{"compound": "Ga2SeS", "system": "sheet", "method": "HSE06@PBE", "remark": "doubtful", "ionisation energy [eV]": 6.68}
{"compound": "ordered Hf0.5Zr0.5O2", "space_group": "P-4m2, #115", "method": "GGA-PBEsol", "static dielectric constant": 55.3, "expt.": "Hf0.5Zr0.5O2 (orthorhombic Pca2_1 (ferroelectric), Pca21): static permittivity = 32 (film, 10 nm, 300 K, capacitance-electric field measurement)"}
{"compound": "wurtzite ZnSe", "space_group": "P63mc", "system": "+1.5% biaxial strain in the (0001) plane", "method": "PET-MAD-S 1.6 (machine-learned potential)", "E(ε) − E(0) [meV per atom]": 3.838, "avg. in-plane stress (+ = tension) [GPa]": 1.774}
{"compound": "YNbSi2", "space_group": "Pmc2_1, #26", "method": "GGA-PBE", "heat of formation [eV per atom]": -0.62}
{"compound": "CdPdO2", "space_group": "P4/mmm, #123", "method": "GGA-PBEsol", "elastic stiffness c13 [GPa]": 82.43, "elastic stiffness c33 [GPa]": 150.8, "elastic stiffness c44 [GPa]": 10.37, "Poisson's ratio (Hill)": 0.402}
{"compound": "Fe2CoMn2", "space_group": "I4mm, #107", "method": "GGA-PBEsol", "magnetic moment per atom [μB/atom]": 1.88}
{"compound": "TiZr2S6", "space_group": "Immm, #71", "method": "r²SCAN", "calculated energy gap [eV]": 0.00}
{"compound": "Be3InPSb2", "space_group": "P-6m2", "system": "on the lattice of Be3InPAs2", "method": "r²SCAN", "mean distance to the closest neighbouring atom [Å]": 2.262, "mean distance d_avg of the 3 nearest atoms from the Sb site [Å]": 2.369}
{"compound": "α-PbO2-type stannic oxide", "method": "MACE-MPA-0 (machine-learned potential)", "Hill shear modulus [GPa]": 82.30, "Young's modulus (Voigt–Reuss–Hill average) [GPa]": 213.6, "relative energy (rutile phase = 0) [meV per atom]": 15.34, "expt.": "SnO2 (P42/mnm): shear modulus = 101.8 GPa (single crystal, average of measured elastic constants), Young's modulus = 262 GPa (single crystal, Voigt-Reuss-Hill average of ultrasonic elastic constants)"}
{"compound": "Ge2SbGaTe5", "space_group": "P3m1", "system": "at 3 GPa", "method": "LDA", "cell volume per atom [Å3/atom]": 25.9}
{"compound": "Zn4WO7", "space_group": "F-43m", "method": "GGA-PBEsol", "lowest zone-center optical phonon frequency (negative if imaginary) [1/cm]": 66.83}
{"compound": "rock-salt cadmium(II) oxide", "system": "on the lattice of CaO", "method": "PET-MAD-S 1.6 (machine-learned potential)", "K_0 [GPa]": 112, "expt.": "unstrained CdO (halite, Fm-3m): bulk modulus = 148 GPa (static compression)"}